Computed values

AlN$_2$Sc (space group P3m1, trigonal) (under 6 GPa) was studied in LDA, where its calculated smallest direct gap equals 3.143 eV. AlBNSb (space group Pmm2) was studied in LDA, where its calculated band gap equals 0.00 eV. CSSiZn (space group P3m1, trigonal) was studied in GW (G0W0@PBE), where its calculated band gap equals 2.37 eV. manganese niobate (MnNb$_2$O$_6$) (space group P4$_2$/mnm, tetragonal) was studied in GGA-PBEsol, where its volume equals 11.5 Å³ per atom. Measurements on MnNb2O6 (Pbcn) find a volume of 11.73 Å³/atom (diffraction). Within r²SCAN, Ba$_2$IrO$_6$Ta (space group P4/mmm, tetragonal) is found to have a density of 9.111 g/cm³, a mean distance to the nearest neighbour of 2.162 Å, a lattice constant a of 4.109 Å, a lattice constant c of 8.031 Å and a mean distance from the Ir site to its 6 nearest neighbours of 2.059 Å. Cl$_7$IPb$_4$ (space group Pm, monoclinic) was studied in LDA, where its transverse speed of sound in a polycrystal equals 1.433 km/s and its elastic Debye temperature equals 162.7 K. Within r²SCAN, B$_2$Fe$_5$Si (space group I4/mcm, tetragonal) (remark: doubtful) is found to have a volume of 9.9 Å³ per atom. Within GGA-PBE, MnO$_6$Ti$_2$Zn (space group R3, rhombohedral) is found to have an energy of formation of -2.36 eV per atom. LiPbSn (space group P6$_3$/mmc, hexagonal) was studied in AM05, where its energy of formation equals -0.11 eV per atom. C$_5$Si$_4$Ti (space group R3m, rhombohedral) (+2% (0001) biaxial strain) was studied in GGA-PBEsol, where its strain normal to the (0001) plane equals -0.674 %. Within GGA-PBE, a sheet of WMoO6 (+3% biaxial strain in its plane) is found to have a mean distance to the nearest neighbour of 1.824 Å, a height between the outermost atoms of 6.282 Å, a shortest distance from W to its first shell of neighbours of 1.689 Å and a longest distance from W to its first shell of neighbours of 1.982 Å. melilite-type CoK$_2$O$_7$V$_2$ was studied in PBE+U, where its energy of formation equals -2.28 eV per atom. lead scandium niobate (Pb$_2$ScNbO$_6$) (space group Amm2, orthorhombic) was studied in LDA+U, where its volume equals 13.4 Å³ per atom. Within r²SCAN, beta-cobalt (FM spin arrangement) is found to have a net moment of 1.81 μB per atom. As measured, Co (fcc, Fm-3m) has a saturation moment per atom of 1.7 μB (bulk phase value). Within GGA-PBE, AlCu$_2$GaO$_4$ (space group P-3m1, trigonal) (-3% (0001) biaxial strain) is found to have a calculated smallest direct gap of 2.086 eV. Within GW (G0W0@PBEsol), BaCdPF (space group P4/nmm) (+4.5% biaxial strain in the (001) plane) is found to have a calculated smallest direct gap of 1.430 eV. Within MACE-MPA-0 (machine-learned potential), Be$_2$CoMn (space group Fm-3m, cubic) is found to have a lowest optical phonon at the zone centre (negative if imaginary) of 207.3 cm⁻¹. Within GGA-PBE, CdMgO$_3$Zn (space group P3m1, trigonal) (+3% strain applied along the [0001] axis) is found to have a mean transverse strain of -0.870 %. Within LDA, InSbTe3 (space group R3m) is found to have an energy of formation of -0.20 eV per atom. AsIn$_2$P (space group R3m, rhombohedral) (-1.2% (11-20) biaxial strain) was studied in MACE-MPA-0 (machine-learned potential), where its volume equals 27.7 Å³ per atom. Within PET-MAD-S 1.6 (machine-learned potential), As$_2$In$_4$NP (space group P-42m, tetragonal) (under 1 GPa) is found to have a volume of 23.7 Å³ per atom. In2Fe2CSe (space group P4mm) (+0.8% biaxial strain in the (001) plane) was studied in PET-OMat-S (machine-learned potential), where its volume equals 18.5 Å³ per atom. Within LDA, an isolated sheet of germanium monosulfide (GeS) is found to have a mean electron mass of 0.17 electron masses. FeB-type titanium monosilicide (space group Pnma, orthorhombic) was studied in r²SCAN, where its lowest optical phonon at the zone centre (negative if imaginary) equals 173.9 cm⁻¹. Within TASK, Mg$_4$S$_3$Te (space group Cm, monoclinic) is found to have a calculated band gap of 4.13 eV. AsGa$_4$P$_2$Sb (space group Cm, monoclinic) was studied in GGA-PBE, where its energy of formation equals -0.28 eV per atom. Within GGA-PBE, perovskite-type Mn4C (remark: doubtful) is found to have a lattice constant a of 3.772 Å, a density of 7.169 g/cm³, a mean distance to the nearest neighbour of 2.042 Å, a shortest distance from Mn to its first shell of neighbours of 1.886 Å and a longest distance from Mn to its first shell of neighbours of 2.667 Å. Experimentally, it has a = 3.873 Å (X-ray powder diffraction). Within r²SCAN, calcium tungsten oxide (CaWO$_4$) (space group I4$_1$/a, tetragonal) (under 6 GPa) is found to have a volume of 12.2 Å³ per atom. As measured, CaWO4 (I41/a) at ambient pressure has a volume of 13.03 Å³/atom (diffraction). silver plumbite (Ag$_2$PbO$_2$) (space group C2/c, monoclinic) ((001) plane strained biaxially by -4.5%, remaining dimensions unchanged) was studied in GGA-PBE, where its energy relative to the unstrained cell equals 24.19 meV/atom and its mean in-plane stress, positive in tension equals -4.851 GPa. Within SevenNet-0 (machine-learned potential), C$_3$Si$_5$ (space group R3m, rhombohedral) (under 2 GPa) is found to have a volume of 12.5 Å³ per atom. CGe$_3$Sn$_4$ (space group P-43m, cubic) was studied in LDA, where its volume equals 24.3 Å³ per atom. Within GGA-PBE, BaO$_6$PbZr$_2$ (space group I-42m, tetragonal) is found to have a calculated band gap of 3.32 eV.